First-principles data

Q: What does PBEsol+DMFT give for CaMn2Bi2 [P-3m1] (remark: not the ground state)?
A: The largest lasting moment of a d shell in the paramagnet is 4.026 μB and the largest instantaneous moment of a d shell is 4.092 μB.

Task: estimate the optB88-vdW result for V$_{3}$S$_{2}$ [I4/mmm].
Answer: density of states within about 0.2 eV of the Fermi level 0.670 states/eV per atom

Q: What does r2SCAN give for GaIrTiSc [P4mm]?
A: The computed band gap is 0.00 eV.

Q: What does optB86b-vdW give for Ag3SeO4F [P-43m]?
A: The volume is 14.8 Å³ per atom.

Task: estimate the SOGGA11 result for Ru$_{2}$GeSb [Pmc2$_{1}$].
Answer: volume 17.0 Å³ per atom

In the lab, BPO4 (I-4) shows a volume of 10.38 Å³/atom (diffraction).
Q: What does r2SCAN give for cristobalite-type BPO$_{4}$?
A: The volume is 10.5 Å³ per atom.

Q: What does r2SCAN give for Ir$_{3}$MoTi$_{4}$ [P4/mmm]?
A: The density of states within about 0.2 eV of the Fermi level is 0.798 states/eV per atom.

Task: estimate the rVV10 result for TiMo$_{2}$Se$_{6}$ [C2/m].
Answer: formation energy -0.67 eV per atom